{"formula": "Si₂TaZr", "sg": "Pmm2, #25", "case": "on the lattice of TiTaSi2", "xc": "PBE", "computed E_gap [eV]": 0.0}
{"formula": "ramsdellite MnO₂", "sg": "Pnma, #62", "case": "-3% biaxial strain in the (001) plane", "xc": "SevenNet-l3i5 (machine-learned potential)", "cell volume per atom [A^3/atom]": 10, "observed": "unstrained MnO2 (Pnma): volume 9.87 Å³/atom (diffraction)"}
{"formula": "SiBC", "sg": "P-6m2", "case": "on the lattice of GaBC", "xc": "PBE", "average nearest-neighbor distance [Å]": 1.975, "mean bond length between the Si site and its 18 nearest neighbours [Å]": 2.889}
{"formula": "GaIn₂P₃", "sg": "P3m1, #156", "xc": "PET-OMat-S (machine-learned potential)", "polycrystalline shear modulus in the Voigt-Reuss-Hill approximation [GPa]": 34.40, "Hill Young's modulus E_H [GPa]": 87.16, "C11 [GPa]": 111.5, "C12 [GPa]": 39.28, "C13 [GPa]": 32.63, "C33 [GPa]": 129.0}